DFT results

Formula; Space group; Theory; Volume [Å³ per atom]; measured
SrAl2O4 (strontium monoaluminate); #5; rigid-ion Morse (force field); 13.3; SrAl2O4 (P21): volume 13.71 Å³/atom (diffraction)